Computed values

According to GGA-PBEsol, SnGe4Si7 (Cm) has an average bond length from Ge to its 4 closest atoms of 2.410 Å.
According to HSE06, a V_Sr[0] center (16-fold site) in Sr5Al5Sn (P-6m2) (44-site supercell, all Δμ = 0 relative to the elemental phases) (remark: doubtful: it includes the strain energy of another functional's geometry) has a formation enthalpy of 1.7 eV.
At the r²SCAN level, a P_i[0] center in Ga7P2AsSb4 (R3m) (periodic cell with 42 atoms) shows a max. displacement of host atoms of 0.780 Å.
According to r²SCAN, the BeHgS2(100) surface (Pna2_1) (9.6 Å thick layer) has an electron affinity (EA) of 4.1 eV.
According to PBEsol+D3(BJ), the (100) surface of SrTeF6 (C2/m) (8.9 Å film) has an ionization energy of 7.4 eV.
At the r²SCAN level, the BaCoTe2O8(100) surface (C2/m) (12.7 Å thick layer) shows a magnetic moment of 0.2 μB per atom.
At the r²SCAN level, Cd3HgGe2Te8 (C2) shows a formation energy per atom of -0.3 eV per atom.
According to LDA, V6MoSi (Pm-3) has a density of states within about 0.4 eV of the Fermi energy of 0.984 states/eV per atom.
According to GGA-PBEsol, a Sb_Ti center in β-Ba2TiO4 (1 in every 4 substituted) has a net spin magnetic moment per cell of 0.999 Bohr magnetons and a highest spin moment of any atom of 0.176 Bohr magnetons.
At the r²SCAN level, the TaWN(100) surface (P4/nmm) (6.1 Å thick layer) shows an average nearest-neighbor distance of 2.094 Å, a slab thickness between the outermost nuclei of 4.601 Å and a shortest nearest-neighbor distance of 1.990 Å.
According to r²SCAN, the LuCuO2(11-20) surface (R-3m) (3.4 Å thick layer) has an ionization energy of 5.0 eV.
According to HSE06, a Ge_O center in 2H-BaNiO3 (P6_3/mmc) (1 in every 18 substituted) (remark: doubtful: it includes the strain energy of another functional's geometry) has an energy of substitution of 1.4 eV.
According to PET-OMAD-S (machine-learned potential), a neutral As vacancy (next to 3 Ga and 1 In) in In2Ga3As3Sb2 (Cm) (30-atom cell, from the pure elements) has a formation enthalpy of 2.5 eV.
According to GGA-PBEsol, MgCu3O4 (Pm-3m) has a formation energy per atom of -1.1 eV per atom.
According to BEEF-vdW, the V7Si(100) surface (I4/mmm) (10.5 Å thick layer) (remark: doubtful: it includes the strain energy of another functional's geometry) has a surface formation energy of 2.5 J m⁻².
At the GGA-PBEsol level, Zn3CoTe4O12 (P-1) shows a longitudinal sound speed in the polycrystalline material of 5.096 km s⁻¹, a polycrystalline shear wave velocity of 2.735 km s⁻¹ and an elastic Debye temperature θD of 399.5 K.
According to r²SCAN, a V_Y[0] center (6-fold site) in MgY2S4 (Cmc2_1) (28-site supercell, all Δμ = 0 relative to the elemental phases) (remark: doubtful: it includes the strain energy of another functional's geometry) has a formation enthalpy of 9.7 eV.
According to r²SCAN, the Hf8C2N3(110) surface (C2/m) (11.0 Å thick layer) has an average nearest-neighbor distance of 2.205 Å, a slab thickness between the outermost nuclei of 9.375 Å and a shortest nearest-neighbor distance of 2.127 Å.
According to r²SCAN, an Y_W center in W2B (I4/mcm) (1 in every 16 substituted) has an a of 5.603 Å, a lattice constant c of 4.817 Å, an average bond length at the dopant site (15 nearest neighbors) of 2.845 Å and a volumetric strain based on volume per atom of 2.738 %.
At the HSE06 level, Pb2SO4F2 (C2/c) shows a mean atomic volume of 15 A^3/atom. In the lab, it shows a volume of 14.53 Å³/atom (diffraction).
According to HSE06, a neutral Ga vacancy in Rh7Ga (Fm-3m) (32-atom cell) has a density of states within about 0.4 eV of the Fermi energy of 0.740 states/eV per atom.
According to r²SCAN, Ca2LaTaN4 (Pmn2_1) has a computed widest band gap in the vicinity of the Fermi level of 2.527 eV and a computed HOMO-LUMO gap of 2.527 eV.
At the r²SCAN level, a neutral Cd vacancy (next to 4 Se) in MgCd5S2Se4 (R3) (24-atom cell) shows a net spin magnetic moment per cell of 2 Bohr magnetons and a highest spin moment of any atom of 0.324 Bohr magnetons.
At the LDA level, TaPtSe3Te (Cm) (remark: doubtful: it includes the strain energy of another functional's geometry) shows a formation energy per atom of -0.5 eV per atom.